DFT results

hexagonal CoFe (P$\bar{6}$m2, no. 187), uniaxial [0001] strain of -1% by DFT-PBE (remark: doubtful) → volume 10 Å³ per atom [lab value: unstrained CoFe (Pm-3m): volume = 11.66 Å³/atom (diffraction)]
hexagonal GdAu$_{2}$ (P6/mmm, no. 191), at 3 GPa by DFT-PBEsol → net moment 2.4 μB per atom
SbGaSe$_{2}$Te, 2D sheet, +0.5% equibiaxial in-plane strain by DFT (LDA) (remark: doubtful) → ionization potential 4.6 eV
rhombohedral Au$_{5}$Sn (R32, no. 155) by DFT-PBE → volume 19 Å³ per atom [lab value: volume = 17.88 Å³/atom (diffraction)]
MgCr4S8 (R3m) by DFT-PBE → lattice constant a 6.893 Å, lattice constant c 17.35 Å, density 3.410 g/cm³, mean distance to the nearest neighbour 2.385 Å
cubic S (Pm$\bar{3}$m, no. 221) by DFT (LDA) → calculated band gap 0.0 eV [lab value: S (native sulfur, Fddd): band gap = 2.6 eV (approximate)]
Pb3SnS4 (P4/mmm), +2.4% biaxial strain in the (110) plane by DFT-PBEsol → lattice constant a 4.183 Å, lattice constant c 12.04 Å, density 6.847 g/cm³, strain normal to the (110) plane -0.481 %
Ruddlesden-Popper Sr$_{2}$TiO$_{4}$ (I4/mmm, no. 139) by revPBE → calculated smallest direct gap 2.218 eV
rock salt BaSe (Fm$\bar{3}$m, no. 225), at 1 GPa by DFT-PBE → mean electron mass 0.40 electron masses
2H-AlP, sheared by +1.12% between the [11$\bar{2}$0] and [0001] axes by DFT-PBEsol → lowest optical phonon at the zone centre (negative if imaginary) 97.87 cm⁻¹, mean electronic relative permittivity 8.409, long-wavelength refractive index (mean over directions) 2.900 [lab value: unstrained AlP (F-43m): refractive index = 2.97 (at the band-gap energy); unstrained AlP (cubic, F-43m): electronic permittivity = 7.6]
rhombohedral In$_{3}$Al$_{2}$PSb$_{4}$ (R3m, no. 160) by DFT-PBEsol → energy of formation -0.1 eV per atom
monoclinic NaFeO$_{2}$ (C2/m, no. 12), under biaxial strain of +1.6% in the (100) plane by DFT-PBE → longest distance from Na to its first shell of neighbours 2.445 Å, strain normal to the (100) plane -1.108 %